## Al₂In₂SbAs₂P in No. 25
PBE results
calculated smallest direct gap: 0.391 eV

## Ruddlesden–Popper Zr₂Ba₃O₇
r2SCAN results
mean atomic volume: 16.1 Å3/atom

## Gd2LaAu4Al4 in Immm
PBE+U results
maximum local spin moment: 6.950 Bohr magnetons

## Cd2ZnF6 in Immm
PBEsol results
conduction-band effective mass: 0.37 m0

## InGaSb2 in P3m1
PBEsol results
bulk modulus: 47 GPa

## Sn₄ZrS₁₀ in No. 164
PBE+D3(BJ) results
lowest ω_opt(Γ) (< 0 if imaginary): 12.74 cm⁻¹

## Ga₃InS₄ in No. 156
SevenNet-l3i5+D3(BJ) (machine-learned potential) results
remark: without LO-TO splitting
highest Γ-point phonon frequency: 323 cm⁻¹

## rutile TiO2 in P42/mnm, +2% uniaxial strain along [001]
MACE-MPA-0 (machine-learned potential) results
mean atomic volume: 10.7 Å3/atom
measured: unstrained TiO2 (P42/mnm): volume = 10.38 Å³/atom (diffraction)

## Ni2Al5 in I4/mmm
LDA results
mean atomic volume: 13.4 Å3/atom

## SrCaZr2O6 in I-42m, -2% uniaxial strain along [001]
SevenNet-l3i5 (machine-learned potential) results
total energy per atom referenced to zero strain: 5.759 meV atom⁻¹
uniaxial stress (tension positive): -6.737 GPa

## Ag2Bi in P6/mmm
PET-OMAD-S (machine-learned potential) results
C44: 13.05 GPa
Poisson's ratio (Voigt–Reuss–Hill average): 0.394
longitudinal sound velocity vl (polycrystalline): 3.089 km s⁻¹
aggregate shear-wave velocity VS: 1.294 km s⁻¹
Debye temperature (elastic): 157.2 K

## HfZrSi2O8 in Amm2, at 6 GPa
PET-OMat-S+D3(BJ) (machine-learned potential) results
mean atomic volume: 10.2 Å3/atom

## Mo₂GaLiO₈ in No. 2, -1.2% biaxial strain in the (010) plane
r²SCAN+SOC results
reciprocal of the direction-averaged inverse hole effective mass: 5.494 m0

## Pt₆RhIr in No. 187
r2SCAN results
N(E) within ~0.2 eV of EF: 1.733 states/eV per atom

## AlInPAs in No. 25, +1% uniaxial strain along [100]
PBEsol+D3(BJ) results
reciprocal of the direction-averaged inverse hole effective mass: 0.177 m0

## α-cristobalite SiO2 in P41212
PBE results
orientationally averaged electronic relative permittivity εr,∞: 2.245
measured: electronic permittivity = 2.211 (in the basal plane)